Computed values

* AlBiInP [P3m1, No. 156], with the lattice vectors of InAlPSb: SevenNet-l3i5 (machine-learned potential) GH 16.99 GPa, Young's modulus E in the Hill approximation 46.22 GPa, C11 68.19 GPa, C12 37.39 GPa, C13 46.37 GPa, C33 122.2 GPa
* Bi2ClNdO4 [P4/mmm, No. 123]: DFT (r2SCAN) volume per atom 17 Å³/atom; vs experiment: volume 17.16 Å³/atom (diffraction)
* lithium orthovanadate [C2/m, No. 12]: DFT (r2SCAN) E_form -2.5 eV/atom
* AlIn5P5Sb [P3m1, No. 156]: PET-OMat-S (machine-learned potential) softest optical mode frequency at q = 0 (negative if unstable) 27.61 1/cm
* Na4TeO5 [I4], +1% biaxial strain in the (110) plane: PET-OMAD-S (machine-learned potential) volume per atom 13 Å³/atom; vs experiment: unstrained Na4TeO5 (P-1): volume 11.88 Å³/atom (diffraction)
* Ni3P2 [P-4m2, No. 115]: r²SCAN+rVV10 volume per atom 12 Å³/atom
* W2CrSe4Te2 [P3m1], +1.5% biaxial strain in the (0001) plane: rev-vdW-DF2 calculated lowest direct bandgap 0.613 eV
* AuInSn [R3m, No. 160]: DFT-PBEsol E_form -0.1 eV/atom
* BaPb3Pt [I4mm, No. 107]: vdW-DF-C09 volume per atom 30 Å³/atom
* ordered In0.25Ga0.375Al0.375As [P3m1, No. 156], ordered P3m1 structure with 30% unlike-atom pairs: DFT-PBEsol (remark: doubtful: the gap is so narrow that the bands may be crossed or inverted) calculated band gap Eg 0.1 eV
* GaInO6W [P-31c, No. 163], -1.5% uniaxial deformation along [0001]: hybrid DFT (HSE06) lattice parameter a 5.082 Å, cell parameter along the c axis 9.107 Å, mass per unit volume 7.570 g/cm³, mean nearest-neighbour distance 1.951 Å, min. W–1NN distance 1.914 Å, maximum distance from W to its first-shell neighbors 1.914 Å
* AlCr [Pm-3m, No. 221]: r²SCAN-L volume per atom 14 Å³/atom